[DFT (LDA)] L12 AlCo3: net magnetization = 0.3 Bohr magnetons per atom
[DFT (PBEsol)] elemental chromium (Cr), (001) surface slab, ≈10 Å thick, Cr → Mn substitution at the outermost Cr sites (remark: doubtful): net magnetization = 0.8 Bohr magnetons per atom
[DFT (PBEsol)] PtVSi (P63/mmc), (10-10) surface, 14.6 Å film: net magnetization = 0.0 Bohr magnetons per atom
[HSEsol] PbRuO3 (I4/mcm): net magnetization = 0.4 Bohr magnetons per atom
[DFT (PBEsol)] rutile MnF2 (P42/mnm), (001) surface, 5.0 Å film (remark: not the ground state): net magnetization = 1.7 Bohr magnetons per atom
[rev-vdW-DF2] tetragonal AsFe2I (P4mm, #99), atomically thin sheet, 3L: net magnetization = 1.2 Bohr magnetons per atom
[DFT (r2SCAN)] O3-potassium chromium disulfide: net magnetization = 0.8 Bohr magnetons per atom
[DFT (PBEsol)] (110) CsCl-type CoTi surface, 12.7 Å thick film: net magnetization = 0.2 Bohr magnetons per atom
[PBE+D3(BJ)] TiVSnS6 (Cm): net magnetization = 0.1 Bohr magnetons per atom
[DFT (LDA)] triclinic AgCo2Cu (P1, #1): net magnetization = 0.8 Bohr magnetons per atom
[DFT (r2SCAN)] B2 CoFe (Pm-3m, #221): net magnetization = 2.4 Bohr magnetons per atom [experimental value: saturation moment per atom 2.42 μB (magnetization)]
[DFT (LDA)] orthorhombic AsO4V (Cmcm, #63): net magnetization = 0.3 Bohr magnetons per atom
[DFT (PBEsol)] (10-10) trigonal Co2Rh surface (P-3m1, #164), 4.5 Å thick film: net magnetization = 1.5 Bohr magnetons per atom
[DFT (LDA)] (11-20) hexagonal CoNi surface (P-6m2, #187), 8.6 Å thick film: net magnetization = 1.2 Bohr magnetons per atom
[WC] tetragonal diiron silicide (Fe2Si) (I4/mmm, #139): net magnetization = 0.7 Bohr magnetons per atom
[DFT (LDA)] orthorhombic CoMnNi2 (Pmmm, #47) (remark: not the ground state; doubtful): net magnetization = 1.0 Bohr magnetons per atom